Simulation summary

In3Ga2AlN6 in Cm; GFN1-xTB (tight binding); Hill-averaged shear modulus GH: 36.61 GPa; polycrystalline Young's modulus (Hill): 96.22 GPa; Poisson's ratio (Hill): 0.314; empirically predicted hardness HV: 5.528 GPa; longitudinal sound speed in the polycrystalline material: 4.935 km s⁻¹; speed of sound (shear waves, polycrystal): 2.570 km s⁻¹
B8N7P in Cm, no. 8; PET-MAD-S 1.6 (machine-learned potential); Hill-averaged shear modulus GH: 318.0 GPa; polycrystalline Young's modulus (Hill): 720.7 GPa; Poisson's ratio (Hill): 0.133; empirically predicted hardness HV: 48.02 GPa; longitudinal sound speed in the polycrystalline material: 14.80 km s⁻¹; speed of sound (shear waves, polycrystal): 9.631 km s⁻¹
CsKF2 in P4/mmm, no. 123; PBE+D3; Hill-averaged shear modulus GH: 12.61 GPa; polycrystalline Young's modulus (Hill): 32.73 GPa; elastic stiffness c11: 44.83 GPa; elastic stiffness c12: 25.67 GPa; elastic stiffness c13: 11.84 GPa
LuInAl2O6 in Cm, no. 8; MACE-MPA-0+D3(BJ) (machine-learned potential); Hill-averaged shear modulus GH: 67.21 GPa; polycrystalline Young's modulus (Hill): 175.2 GPa; Poisson's ratio (Hill): 0.303; longitudinal sound speed in the polycrystalline material: 6.276 km s⁻¹; speed of sound (shear waves, polycrystal): 3.336 km s⁻¹; ΘD (elastic): 483.5 K
MnFeNi2 in P4/mmm, no. 123; MACE-MPA-0 (machine-learned potential); Hill-averaged shear modulus GH: 98.45 GPa; polycrystalline Young's modulus (Hill): 246.4 GPa; Poisson's ratio (Hill): 0.252; longitudinal sound speed in the polycrystalline material: 6.019 km s⁻¹; speed of sound (shear waves, polycrystal): 3.468 km s⁻¹; ΘD (elastic): 506.9 K
Cu2InGaO4 in P-3m1, no. 164; DFT (PBE); Hill-averaged shear modulus GH: 41.66 GPa; polycrystalline Young's modulus (Hill): 112.9 GPa; elastic stiffness c11: 171.5 GPa; elastic stiffness c12: 78.17 GPa; elastic stiffness c13: 94.89 GPa
Pt2AuAg in Pmm2; EAM (force field); Hill-averaged shear modulus GH: 48.31 GPa; polycrystalline Young's modulus (Hill): 134.4 GPa; Poisson's ratio (Hill): 0.391; longitudinal sound speed in the polycrystalline material: 3.834 km s⁻¹; speed of sound (shear waves, polycrystal): 1.623 km s⁻¹; ΘD (elastic): 218.1 K
Ti3Co3GeSi2 in P-6, no. 174; MACE-MPA-0 (machine-learned potential); Hill-averaged shear modulus GH: 75.16 GPa; polycrystalline Young's modulus (Hill): 198.8 GPa; elastic stiffness c11: 264.7 GPa; elastic stiffness c12: 121.7 GPa; elastic stiffness c13: 165.9 GPa; elastic stiffness c33: 243.9 GPa
CdS in R-3m, on the lattice of MnS; DFT (PBE); Hill-averaged shear modulus GH: 54.85 GPa; polycrystalline Young's modulus (Hill): 149.2 GPa; elastic stiffness c11: 247.5 GPa; elastic stiffness c12: 129.4 GPa; elastic stiffness c13: 156.5 GPa; elastic stiffness c33: 218.8 GPa [experimental value: unstrained CdS (P63mc): Young's modulus 41 GPa (polycrystal, 298 K); unstrained CdS (hexagonal, P63mc): shear modulus 15 GPa (293 K, polycrystal average from single-crystal data)]
Al2AsSb in R3m, no. 160; PET-OMat-S+D3(BJ) (machine-learned potential); Hill-averaged shear modulus GH: 31.61 GPa; polycrystalline Young's modulus (Hill): 80.88 GPa; elastic stiffness c11: 107.8 GPa; elastic stiffness c12: 38.74 GPa; elastic stiffness c13: 34.18 GPa; elastic stiffness c33: 120.4 GPa
In2Ca2AsSb in P4mm, no. 99; PET-OMAD-S (machine-learned potential); Hill-averaged shear modulus GH: 21.31 GPa; polycrystalline Young's modulus (Hill): 53.17 GPa; elastic stiffness c11: 53.25 GPa; elastic stiffness c12: 17.46 GPa; elastic stiffness c13: 19.83 GPa; elastic stiffness c33: 113.2 GPa
rhombohedral GeSe in R3m; DFT (PBEsol); Hill-averaged shear modulus GH: 32.06 GPa; polycrystalline Young's modulus (Hill): 78.32 GPa; elastic stiffness c11: 113.9 GPa; elastic stiffness c12: 24.40 GPa; elastic stiffness c13: 28.52 GPa
rocksalt PbS; DFT (PBEsol); Hill-averaged shear modulus GH: 33.26 GPa; polycrystalline Young's modulus (Hill): 84.28 GPa; elastic stiffness c11: 149.3 GPa; elastic stiffness c12: 15.83 GPa; elastic stiffness c44: 20.02 GPa [experimental value: shear modulus 34.3 GPa (isotropic-solid value), Young's modulus 84 GPa (cubic, polycrystal, 293 K), C11 127 GPa (galena, single crystal, 298 K), C12 29.8 GPa (galena, single crystal, 298 K), C44 23 GPa (300 K)]
Nb3CN2 in P-3m1; MACE-MPA-0 (machine-learned potential); Hill-averaged shear modulus GH: 79.42 GPa; polycrystalline Young's modulus (Hill): 220.3 GPa; elastic stiffness c11: 451.4 GPa; elastic stiffness c12: 249.0 GPa; elastic stiffness c13: 287.9 GPa; elastic stiffness c33: 378.6 GPa
RbSr2AsI2 in P-6m2, no. 187; PET-MAD-S 1.6 (machine-learned potential); Hill-averaged shear modulus GH: 9.77 GPa; polycrystalline Young's modulus (Hill): 25.60 GPa; elastic stiffness c11: 31.95 GPa; elastic stiffness c12: 19.98 GPa; elastic stiffness c13: 13.87 GPa; elastic stiffness c33: 42.52 GPa
RuCuAl2 in P4/mmm, no. 123; PET-OMat-S (machine-learned potential); Hill-averaged shear modulus GH: 86.49 GPa; polycrystalline Young's modulus (Hill): 218.5 GPa; elastic stiffness c11: 244.8 GPa; elastic stiffness c12: 115.1 GPa; elastic stiffness c13: 103.6 GPa; elastic stiffness c33: 250.3 GPa
Ca3Ga2O5Cl2 in I4/mmm, no. 139; SevenNet-0+D3(BJ) (machine-learned potential); Hill-averaged shear modulus GH: 37.44 GPa; polycrystalline Young's modulus (Hill): 97.60 GPa; elastic stiffness c11: 147.9 GPa; elastic stiffness c12: 122.2 GPa; elastic stiffness c13: 49.32 GPa; elastic stiffness c33: 84.68 GPa
AuAsP2S7 in C2, no. 5; SevenNet-l3i5+D3(BJ) (machine-learned potential); Hill-averaged shear modulus GH: 10.78 GPa; polycrystalline Young's modulus (Hill): 28.31 GPa; Poisson's ratio (Hill): 0.314; longitudinal sound speed in the polycrystalline material: 3.245 km s⁻¹; speed of sound (shear waves, polycrystal): 1.691 km s⁻¹; ΘD (elastic): 199.9 K
Sc3BSn in Pm-3m; DFT (PBE); Hill-averaged shear modulus GH: 68.82 GPa; polycrystalline Young's modulus (Hill): 161.9 GPa; elastic stiffness c11: 194.2 GPa; elastic stiffness c12: 28.00 GPa; elastic stiffness c44: 60.65 GPa; Poisson's ratio (Hill): 0.176
FeMnPtNi in Pmmm, no. 47; PET-OMat-S (machine-learned potential) (remark: not the ground state); Hill-averaged shear modulus GH: 71.05 GPa; polycrystalline Young's modulus (Hill): 175.3 GPa
wurtzite InSb; PET-OMat-S (machine-learned potential); Hill-averaged shear modulus GH: 19.16 GPa; polycrystalline Young's modulus (Hill): 49.56 GPa; elastic stiffness c11: 66.75 GPa; elastic stiffness c12: 30.22 GPa; elastic stiffness c13: 21.15 GPa; elastic stiffness c33: 80.88 GPa [experimental value: InSb (zincblende, F-43m): shear modulus 24.2 GPa (isotropic polycrystal average), Young's modulus 61.9 GPa (isotropic polycrystal average)]
alpha-Mg3Bi2 in P-3m1; DFT (PBEsol) (remark: doubtful); Hill-averaged shear modulus GH: 15.93 GPa; polycrystalline Young's modulus (Hill): 42.23 GPa; elastic stiffness c11: 64.25 GPa; elastic stiffness c12: 35.51 GPa; elastic stiffness c13: 22.51 GPa; elastic stiffness c33: 73.03 GPa [experimental value: shear modulus 13.4 GPa (resonant ultrasound spectroscopy), Young's modulus 36 GPa (by resonant ultrasound spectroscopy)]
Al4NAs3 in Pmm2, no. 25; PET-OMat-S (machine-learned potential); Hill-averaged shear modulus GH: 44.92 GPa; polycrystalline Young's modulus (Hill): 113.2 GPa; Poisson's ratio (Hill): 0.261; empirically predicted hardness HV: 6.783 GPa; longitudinal sound speed in the polycrystalline material: 6.127 km s⁻¹; speed of sound (shear waves, polycrystal): 3.486 km s⁻¹
HfTa3Si4 in Pm, no. 6; MACE-MPA-0 (machine-learned potential); Hill-averaged shear modulus GH: 96.33 GPa; polycrystalline Young's modulus (Hill): 246.2 GPa; Poisson's ratio (Hill): 0.278; longitudinal sound speed in the polycrystalline material: 5.306 km s⁻¹; speed of sound (shear waves, polycrystal): 2.942 km s⁻¹; ΘD (elastic): 390.9 K
NiB in Pm-3m, no. 221; SevenNet-l3i5 (machine-learned potential); Hill-averaged shear modulus GH: 21.38 GPa; polycrystalline Young's modulus (Hill): 62.91 GPa; elastic stiffness c11: 370.0 GPa; elastic stiffness c12: 361.5 GPa; elastic stiffness c44: 52.57 GPa; Poisson's ratio (Hill): 0.471
MgCo2O3 in Cmc21; rigid-ion Morse (force field); Hill-averaged shear modulus GH: 32.27 GPa; polycrystalline Young's modulus (Hill): 88.69 GPa; Poisson's ratio (Hill): 0.374; longitudinal sound speed in the polycrystalline material: 6.049 km s⁻¹; speed of sound (shear waves, polycrystal): 2.713 km s⁻¹; ΘD (elastic): 397.9 K
Cd3S2Se in P3m1, no. 156; PET-OMat-S (machine-learned potential); Hill-averaged shear modulus GH: 16.80 GPa; polycrystalline Young's modulus (Hill): 45.31 GPa; elastic stiffness c11: 77.03 GPa; elastic stiffness c12: 38.13 GPa; elastic stiffness c13: 33.52 GPa; elastic stiffness c33: 83.48 GPa
rock-salt ScN in Fm-3m; DFT (PBE); Hill-averaged shear modulus GH: 155.0 GPa; polycrystalline Young's modulus (Hill): 369.1 GPa; elastic stiffness c11: 386.8 GPa; elastic stiffness c12: 105.0 GPa; elastic stiffness c44: 165.2 GPa; Poisson's ratio (Hill): 0.191
ZnPtF6 in R-3, no. 148; PET-OMat-S (machine-learned potential); Hill-averaged shear modulus GH: 23.18 GPa; polycrystalline Young's modulus (Hill): 56.59 GPa; elastic stiffness c11: 56.17 GPa; elastic stiffness c12: 5.20 GPa; elastic stiffness c13: 32.26 GPa; elastic stiffness c33: 80.38 GPa
ScBiFe2O6 in R3, no. 146; PET-OMat-S (machine-learned potential); Hill-averaged shear modulus GH: 63.51 GPa; polycrystalline Young's modulus (Hill): 165.1 GPa; elastic stiffness c11: 261.7 GPa; elastic stiffness c12: 124.7 GPa; elastic stiffness c13: 81.16 GPa; elastic stiffness c33: 177.7 GPa
CoRu3Si8 in Cmmm, no. 65; MACE-MPA-0 (machine-learned potential) (remark: doubtful: it relaxed to a cell whose proportions differ from the given one's by over 8%); Hill-averaged shear modulus GH: 55.11 GPa; polycrystalline Young's modulus (Hill): 148.1 GPa
zincblende SiGe in F-43m, no. 216; Tersoff (force field); Hill-averaged shear modulus GH: 56.96 GPa; polycrystalline Young's modulus (Hill): 140.1 GPa; energy relative to the Cm phase: 2.21 meV per atom